Formula	Space group	System	Method	Result	measured
TlVO3	Pbcm	(100) surface	r2SCAN+rVV10	surface energy γ 0.39 J m⁻²	-
Li2TlZn4AlS8	P-42m, no. 111	-	HSE	calculated energy band gap 2.88 eV	-
Al4O2(BO4)(BO3)	Cmc21, no. 36	(010) surface plane	r2SCAN+rVV10	semilocal IP 8.26 eV; semi-local DFT electron affinity (EA) 2.43 eV	-
PdSeO3	P21/m, no. 11	-	HSE06+D3	magnetic moment per atom 0.00 μB/atom	-
Rb6Ta5V5O28	Pm, no. 6	-	r²SCAN	G 51 GPa; E-modulus 128 GPa	-
NaTaTe2(10-1)	P21/m, no. 11	-	r2SCAN+rVV10	surface energy γ 0.36 J m⁻²	-
InGaSeS2	P-3m1, no. 164	-	G0W0@r2SCAN	quasi-particle gap from single-shot GW 2.20 eV	-
Sr4YBi2AlO12	P-1, no. 2	-	r2SCAN+rVV10	density 6.57 g cm⁻³; E_hull (compound itself excluded from the hull) 35 meV atom⁻¹; E_coh per atom 5.37 eV atom⁻¹	-
Ba3Cu2Se2F4	I4/mmm, no. 139	-	HSE	magnetic moment per atom 0.00 μB/atom	-
Rb2Si4O9	P63/m, no. 176	-	r²SCAN	electronic contribution to the dielectric constant from r2SCAN 2.69	-
Ca7SnGe12O32	Cm, no. 8	-	HSE	calculated energy band gap 3.61 eV	-
Zn3Te2Se	Cc, no. 9	-	HSE	calculated smallest direct band-gap energy E_g,dir 2.23 eV	-
PdInSb	Aem2, no. 39	-	r²SCAN	atomic volume 21.8 A^3/atom	-
WB2	P-6m2, no. 187	-	r²SCAN	magnetic moment per atom 0.00 μB/atom	-
Bi3IrO6	Ia-3	(110) surface	r²SCAN	surface energy γ 0.12 J m⁻²	-
LaYCu2O2Se2	Pmma, no. 51	-	HSE	formation energy per atom -2.18 eV atom⁻¹	-
CuAl2PN4	I-42m, no. 121	-	r²SCAN	density 4.26 g cm⁻³; E_hull (compound itself excluded from the hull) -46 meV atom⁻¹; E_coh per atom 5.21 eV atom⁻¹	-
Cs3Ga7Ge6As4	F-43m, no. 216	-	r2SCAN+rVV10	formation energy per atom -0.33 eV atom⁻¹	-
LaYCu4	C2/m, no. 12	-	r²SCAN	formation energy per atom -0.21 eV atom⁻¹	-
Hg4SeS3(110)	P-43m, no. 215	-	r²SCAN	surface energy γ 0.23 J m⁻²	-
HfPtSi	Pnma, no. 62	-	r²SCAN	atomic volume 16.0 A^3/atom	volume = 15.91 Å³/atom (diffraction)
AgBe6Au11O24	C2/m, no. 12	-	r2SCAN+rVV10	bulk elastic modulus 141 GPa	-
CsPb26Se26F	R3m, no. 160	-	HSEsol	formation energy per atom -0.66 eV atom⁻¹	-
Al2SbAs	Pmm2	-	r2SCAN+rVV10	calculated energy band gap 0.75 eV	-